Simulation summary

Formula, Symmetry, System, Functional, Remark, Result, observed
BiSbTe3, R3m, "2D form, 1 ML", RPBE+D3, -, E_vac − E_VBM 4.80 eV, -
GeSi3O8, Immm, "(010) surface, 9.0 Å film", PBE+D3(BJ), -, E_vac − E_CBM 4.77 eV, -
In2AlP3, Imm2, "(010) surface plane, d_slab = 6.1 Å", PET-OMAD-S (machine-learned potential), -, E_surf 0.79 J/m2, -
Ga8PAs6Sb, Pmm2, "neutral antisite antimony on the arsenic sublattice (Sb_As) (site 2 of 3), 32-atom supercell, referenced to the pure elements", PET-OMAD-S (machine-learned potential), -, energy of formation 0.60 eV, -
NbP, I41md, "(110) surface plane, d_slab = 5.9 Å", DFT-PBEsol, -, mean nearest-neighbour (NN) spacing 2.451 Å; slab thickness between the outermost nuclei 4.763 Å; min. internuclear distance 2.363 Å, -
TiPBr, P3m1, "2D form, 1 ML", PET-OMat-S+D3(BJ) (machine-learned potential), -, energy of cleavage 0.47 J/m2, -
Pd2Se3S, Pc, "arsenic replacing selenium (As_Se) (site 2 of 3), 16.7% As doping", optB88-vdW, -, density of states N(E) averaged over approximately EF ± 0.4 eV 0.515 states/eV per atom, -
MgCuAl2, Cmcm, "(001) surface, 14.1 Å film", DFT-r2SCAN, -, density of states N(E) averaged over approximately EF ± 0.2 eV 0.348 states/eV per atom, -
Al2PAs, R-3m, "(11-20) surface plane, d_slab = 16.4 Å", DFT (LDA), doubtful: it includes the strain energy of another functional's geometry, E_surf 1.02 J/m2, -
HfZrO4, Pmmn, "(010) surface plane, d_slab = 3.5 Å", DFT-PBE, -, E_vac − E_CBM 2.22 eV, -
AlCu, R-3m, -, MS2, -, density of states N(E) averaged over approximately EF ± 0.4 eV 0.308 states/eV per atom, -
Al2In2BP5, Cm, "(010) surface plane, d_slab = 3.8 Å", DFT (LDA), -, E_vac − E_CBM 4.06 eV, -
Ti2CN, R-3m, "(10-10) surface plane, d_slab = 4.3 Å", DFT-PBEsol, -, density of states N(E) averaged over approximately EF ± 0.2 eV 0.561 states/eV per atom, -
Pt2S2SeTe, Cm, "(010) surface plane, d_slab = 3.8 Å", DFT-r2SCAN, -, E_vac − E_VBM 4.91 eV, -
InGaAlAs3, Pm, -, revPBE+D3(BJ), doubtful: it includes the strain energy of another functional's geometry, formation energy referenced to the Pm phases of In2AlAs3 and Ga2AlAs3 8.612 meV/atom, -
Si2GeSn, P-4m2, "neutral antisite germanium on the silicon sublattice (Ge_Si), 32-atom supercell, referenced to the pure elements", BLYP, doubtful: it includes the strain energy of another functional's geometry, energy of formation -0.03 eV, -
Zr3Ag3Sn2, P4mm, -, DFT (LDA), -, a-axis lattice constant 4.425 Å; unit-cell parameter c 7.889 Å, -
In2GaP3, P3m1, -, MACE-MPA-0+D3(BJ) (machine-learned potential), -, cell volume per atom 24.1 Å3/atom, -
Co2GeSi, P21, "(100) surface plane, d_slab = 9.0 Å", DFT-PBEsol, -, E_surf 1.76 J/m2, -
black orthorhombic CsPbI3, -, -, DFT-r2SCAN, doubtful: it includes the strain energy of another functional's geometry, ΔEf -1.35 eV per atom, "formation enthalpy -538.9 kJ/mol, or -1.117 eV/atom (solution calorimetry in DMSO)"
CdFeCl4, C2/m, "2D form, 1 ML", rev-vdW-DF2, -, mean nearest-neighbour (NN) spacing 2.506 Å; separation of the outermost nuclei along the surface normal 2.877 Å; a-axis lattice constant 3.644 Å; b 6.493 Å, -
CSiO4, C2221, -, DFT-r2SCAN, -, effective mass of electrons 0.55 m_0, -
BP, R-3m, "(11-20) surface, 9.7 Å film", DFT-PBE, -, E_surf 1.92 J/m2, -
In4GaAlAs6, P1, "neutral vacant indium site (Va_In) (site 3 of 4), 24-atom supercell, referenced to the pure elements", DFT (LDA), doubtful, energy of formation 3.15 eV, -
MgZn5O6, C2, -, DFT-PBEsol, -, cell volume per atom 11.8 Å3/atom, -
Zn7CdS4Se3Te, Pm, -, DFT-PBE, -, ΔEf -0.68 eV per atom, -
Na2PdC2, P-3m1, "(11-20) surface plane, d_slab = 8.9 Å", HSE06@PBE, -, theoretical Eg 1.64 eV, "bulk Na2PdC2 (P-3m1): smallest direct gap 2.09 eV (powder, diffuse reflectance)"
monoclinic LaTaO4, P21/c, "(001) surface plane, d_slab = 3.8 Å", DFT-PBEsol, -, E_vac − E_VBM 5.83 eV, -
PtSeTe, P3m1, "neutral vacant selenium site (Va_Se), 27-atom host supercell", DFT-PBEsol, doubtful, density of states N(E) averaged over approximately EF ± 0.4 eV 0.363 states/eV per atom, -
MgO, P42/mnm, "(100) surface plane, d_slab = 13.9 Å", HSE06@PBE, -, E_vac − E_CBM 2.32 eV, "MgO (rocksalt, Fm-3m): electron affinity 0.85 eV (300 K)"
Hf2ZrTiO8, Pm, -, DFT-PBE, doubtful: it includes the strain energy of another functional's geometry, ΔEf -3.36 eV per atom, -
SnPbSi2CGe3, Pm, -, MACE-MPA-0 (machine-learned potential), -, transverse elastic wave velocity in the polycrystal 2.095 km s⁻¹; θD^el 247.4 K, -